monoclinic CoNiSi₄ (C2/m, #12) (+3% biaxial strain in the (001) plane) was studied in LDA, where its E_strained − E_unstrained equals 18.73 meV/atom and its average in-plane stress (tensile positive) equals 7.945 GPa. Within rigid-ion Morse (force field), rhombohedral BaCaTi₂O₆ (R3m, #160) (remark: doubtful) is found to have a lowest optical phonon frequency at Γ (imaginary shown as negative) of 45.37 cm-1. orthorhombic Ti₂TaNbSi₂Ge₂ (Pmm2, #25) (+2% biaxial strain in the (010) plane) was studied in BLYP (remark: doubtful: it includes the strain energy of another functional's geometry), where its E_strained − E_unstrained equals 0.289 meV/atom. Experiment gives NbAs (I41md) a density of 7.93 g/cm³ (tetragonal) and a = 3.45, c = 11.671 Å (single crystal, 295 K, single-crystal X-ray diffraction). tetragonal niobium arsenide (NbAs) (I4₁md, #109) was studied in PBEsol, where its theoretical density equals 8.125 g/cm³, its average nearest-neighbor distance equals 2.603 angstrom, its lattice parameter a equals 3.440 angstrom, its length of lattice vector c equals 11.59 angstrom and its average nearest-neighbor distance at the 6-coordinate Nb site equals 2.607 angstrom.